Calculations on ordered InTe₀.₂₅Se₀.₅S₀.₂₅ (P3m1) with MACE-MPA-0+D3(BJ) (machine-learned potential) yield a cell volume per atom of 31 Å³/atom.

With SevenNet-l3i5 (machine-learned potential), we obtain for W₃TaSi₅ (Cm) a bulk modulus B_0 of 215 GPa.

Calculations on Mo4SSeTe6 (Pm) (-0.5% uniaxial strain along [010]) with MACE-MPA-0+D3(BJ) (machine-learned potential) yield an E_strain of 0.174 meV/atom and a tension-positive uniaxial stress of -0.484 GPa.

With PBE, we obtain for cubic SrF₂ an a-axis length of 5.857 Å, a crystal density of 4.153 g/cc and a mean nearest-neighbour (NN) spacing of 2.536 Å. As measured, it has a = 5.8 Å (300 K) and a density of 4.24 g/cm³ (293 K).

Calculations on ordered Sn₀.₂₅Si₀.₇₅ (P3m1) with GFN1-xTB (tight binding) yield a second-order elastic constant C44 of 23.60 GPa.

Calculations on YInN₂ (P4/nmm) (-0.75% biaxial strain parallel to (001)) with LDA yield a calculated lowest direct band-gap energy E_dir of 0.644 eV.

With PBE, we obtain for ScInN2 (C2/m) a mean distance d_avg of the 6 nearest atoms from the In site of 2.343 Å.

Calculations on ZrHfSe4 (P-4m2) with PBE yield a cell volume per atom of 24 Å³/atom.

Calculations on fcc Cu with r²SCAN yield a cell volume per atom of 12 Å³/atom. Measurements on Cu (Fm-3m) find a volume of 11.58 Å³/atom (diffraction).

With PET-OMAD-S (machine-learned potential), we obtain for Ge₅C₇ (P3m1) a lowest zone-center optical phonon frequency (negative if imaginary) of 34.17 cm^-1.

With r²SCAN, we obtain for Ga4Sb3P (P-43m) a calculated electronic band gap of 0.2 eV.

Calculations on SrFe₂HfO₆ (P4/mmm) with LDA yield a mean density of states in a window of roughly ±0.2 eV centred on E_F of 0.556 states/eV per atom, a spin polarisation near the Fermi level of -59.62 % and a largest atomic spin magnetic moment of 1.351 μ_B.

Calculations on InNaO (P4/mmm) (-0.5% biaxial strain parallel to (001)) with r²SCAN yield a mean density of states in a window of roughly ±0.2 eV centred on E_F of 0.194 states/eV per atom.

With PBE, we obtain for PtGeAs (F4̄3m) (remark: without LO-TO splitting) an ω_max(Γ) of 153 cm^-1.

With PBE, we obtain for AgCuHgI₄ (P222) (remark: doubtful) an effective mass of electrons of 0.29 m₀.

With PET-OMAD-S (machine-learned potential), we obtain for Ag₂Zn (I4/mmm) an E_f of -0.1 eV/atom.

Calculations on Bi₂S₃ (R3̄m) (ε_[112̄0] = -2%, uniaxial) with PBE+D3(BJ) yield an E_strain of 2.441 meV/atom and a tension-positive uniaxial stress of -1.478 GPa.

Calculations on SiO2 (P6222) (-1.5% biaxial strain in the (10-10) plane) with HSE06@PBE yield a calculated lowest direct band-gap energy E_dir of 7.652 eV. In experiments on unstrained SiO2 (P42/mnm), the optical gap is 8.75 eV (single crystal, 290 K, optical absorption threshold).

With revTPSS, we obtain for ordered W₀.₅Mo₀.₅Ge₀.₅Si₁.₅ (P4mm) (+2% biaxial strain parallel to (001)) a mean density of states in a window of roughly ±0.2 eV centred on E_F of 0.100 states/eV per atom.

Calculations on W2Mn2CS (Pmn21) with PBE (remark: doubtful) yield a cell volume per atom of 12 Å³/atom.

Calculations on HfSSe (P2₁/m) (ε_[001] = +1.6%, uniaxial) with SevenNet-l3i5+D3(BJ) (machine-learned potential) yield a lowest zone-center optical phonon frequency (negative if imaginary) of 57.18 cm^-1.

With PBE, we obtain for Ta8N5 (Cmmm) a crystal density of 15.29 g/cc, a mean nearest-neighbour (NN) spacing of 2.178 Å, an a-axis length of 6.130 Å, a unit-cell edge length b of 8.778 Å, a length of lattice vector c of 6.124 Å and an avg. 1NN shell distance (Ta site) of 2.184 Å.

With PBE, we obtain for Ta₃VS₁₀ (P4mm) (under 3 GPa) an a-axis length of 6.391 Å, a length of lattice vector c of 10.75 Å, a crystal density of 3.460 g/cc, a mean nearest-neighbour (NN) spacing of 2.252 Å, a minimum first-shell distance around Ta of 2.207 Å and a first-shell Ta bond distance (max.) of 2.339 Å.

Calculations on LiH (Fm-3m) (+2% uniaxial strain along [111]) with PBE yield an E_strain of 0.855 meV/atom and a tension-positive uniaxial stress of 1.995 GPa.